Computed values

Calculations on AlBAs₂ in P4̄m2 with PBEsol yield a calculated minimum vertical band gap of 0.581 eV.
Calculations on Sr3V2O8 in R-3m with r²SCAN+SOC yield a calculated minimum vertical band gap of 4.251 eV. When Sr3V2O8 (R-3m) is measured, the band gap is 3.75 eV (powder, UV-vis diffuse reflectance).
Calculations on SrPb₂O₂Br₂ in C2/m with CAM-B3LYP yield a calculated minimum vertical band gap of 6.206 eV.
With HSE06, we obtain for LiLa₂AuO₂Te₂ in P4̄m2 (-0.75% biaxial strain in the (001) plane) a calculated minimum vertical band gap of 2.205 eV, an elastic strain energy of 1.022 meV atom⁻¹ and a mean in-plane normal stress in the tension-positive convention of -0.953 GPa.
With HSE06, we obtain for InB₄P₄Sb in I4̄ a calculated minimum vertical band gap of 2.172 eV.
Calculations on NaAgF2 in P21/m with HSE06 yield a calculated minimum vertical band gap of 3.196 eV.
With HSE06, we obtain for InAl₂N₃ in I4̄m2 (-0.5% biaxial strain in the (001) plane) a calculated minimum vertical band gap of 2.953 eV.
With HISS, we obtain for Na₂NiZnO₄ in P2/m (+1.2% uniaxial strain along [100]) (remark: doubtful) a calculated minimum vertical band gap of 1.990 eV.
Calculations on strontium zinc oxide in R3̄m with DD-r²SCANH yield a calculated minimum vertical band gap of 5.728 eV. Experiment gives SrZnO2 (Pnma) a band gap of 3.95 eV (nanostructure, optical absorption edge).
With TM, we obtain for Sr₃PbSe₄ in P4/mmm a calculated minimum vertical band gap of 1.397 eV.
With evGW@r²SCAN, we obtain for Al5As2Sb3 in R3m (on the lattice of Ga5As2Sb3) a calculated minimum vertical band gap of 1.493 eV.
Calculations on Lu₂Cl₃I₃ in P6̄ with DD-RSH-CAM yield a calculated minimum vertical band gap of 4.019 eV.